Computed values

When Li2NiSi [F-43m] is calculated with r2SCAN, the magnetization M is 0.00 Bohr magnetons per atom.

When ZnSi2S [R3m, #160] is calculated with a fit to the RPA's screening (on r2SCAN's bands), the reciprocal screening length is 1.25 Å⁻¹.

We ran r2SCAN+rVV10 on Ni2IrPt2 [C2/m] and found that its median-to-maximum ratio of the plasma frequencies along the three principal axes is 0.90, its solar absorptivity of a planar surface is 27 %, its visible light transmission (VLT) at 10 nm film thickness is 13 %, its plasmonic figure of merit −ε′/ε″ at 633 nm is 0.58, its reflectance R at λ = 633 nm is 73 % and its polarization-dependent reflectance difference (633 nm) is 3 points.

We ran r2SCAN on Sc4ZrAu5 [P4/m, #83] and found that its shear modulus is 31 GPa and its modulus of elasticity in tension is 85 GPa.

We ran r2SCAN, at 300 K with vibrations on cadmium(II) oxide (CdO) [F-43m, #216] and found that its phonon-corrected volume V at room temperature from the r2SCAN meta-GGA is 16.37 Å3/atom. In experiments on CdO (Fm-3m), the volume is 12.94 Å³/atom (diffraction).

We ran HSE06 on barium nickel pyrophosphate (BaNiP2O7) [Pnma, #62] and found that its theoretical bandgap energy is 3.55 eV.

When GeSbSe [Pnna, #52] (carriers: electrons) is calculated with HSE06, the HSE06 electron effective mass along the lightest direction is 0.32 m_0, the HSE06 electron effective mass along the heaviest direction is 0.38 m_0, the assured HSE06 electron DOS effective mass is 0.81 m_0, the HSE06 Fermi surface complexity factor for electrons is 3.4, the assured N_v*K* for electrons (HSE06) is 3.4 and the minimum vertical separation between the two lowest conduction bands near the CBM (HSE06) is 0.06 eV.

When ordered Hg0.5Zn0.5Te [Pna21, #33] is calculated with perturbation theory (r2SCAN), the ε_inf specified in the AMSET settings is 9.9.

We ran HSE06 on LaRh3O6 [Cmmm] and found that its theoretical bandgap energy is 0.00 eV.

When Ba3ZrS5 [P4/mmm] is calculated with r2SCAN+rVV10, the cell volume per atom is 29.5 Å3/atom.

We ran Boltzmann equation in PET-MAD, on a structure that the potential relaxed and DFT didn't on Mg3SnAs2Se2 [P-4m2, #115] (temperature: 300) and found that its MLIP-BTE ⟨κ_lat⟩ at room temperature is 14.83 W m⁻¹ K⁻¹, its κ_ph at room temperature along the most thermally conductive direction, from the BTE using a machine learning potential (MLP) is 17.32 W m⁻¹ K⁻¹, its lowest directional lattice thermal conductivity at room temperature from the Boltzmann transport equation with a machine-learning interatomic potential is 9.86 W m⁻¹ K⁻¹, its ratio of κ_L along the most conductive direction to that along the least conductive at room temperature (Boltzmann transport, ML interatomic potential) is 1.76, its Tr(κ_L)/3 of the isotope-pure crystal at room temperature from the phonon Boltzmann equation with an ML interatomic potential is 15.73 W m⁻¹ K⁻¹ and its mean frequency-normalised phonon linewidth at room temperature from MLIP-based Boltzmann transport is 0.62 %.

We ran r2SCANh on TiSnO3 [R3m, #160] and found that its theoretical direct band gap is 2.70 eV, its bandgap calculated with spin–orbit coupling (SOC) is 2.50 eV, its theoretical density is 5.69 g/cm^3 and its formation energy with respect to competing phases is 133 meV/atom. As measured, TiSnO3 (R-3) has a band gap of 1.82 eV (powder, diffuse reflectance).

When CuPdO2 [Pmna, #53] (temperature: 300) is calculated with Boltzmann equation in PET-OMat, on a structure that the potential relaxed and DFT didn't, the mean frequency-normalised phonon linewidth at room temperature from MLIP-based Boltzmann transport is 0.90 %, the coherence (tunnelling) conductivity normalised to total κ_L at room temperature (BTE, MLIP force constants) is 0.00 %, the τ_4ph⁻¹/τ_tot⁻¹ for heat-carrying phonons at room temperature (machine-learned potential, Boltzmann equation) is 10.0 % and the cutoff MFP giving half of the total lattice thermal conductivity at room temperature by the BTE with a machine-learned force field is 114.4 nm.

When PtAsSe [P213] is calculated with r2SCAN+rVV10, the cell volume per atom is 19.1 Å3/atom.

When Rb2(SeH)I [R3m, #160] is calculated with r2SCAN+rVV10, the B_0 is 13 GPa.

We ran G₀W₀@r2SCAN, with spin-orbit coupling where it matters, at 300 K on PtZr2Se6 [P-31m] (start: r²SCAN, carriers: electrons) and found that its m*_DOS (electrons, G0W0) is 2.37 m_0.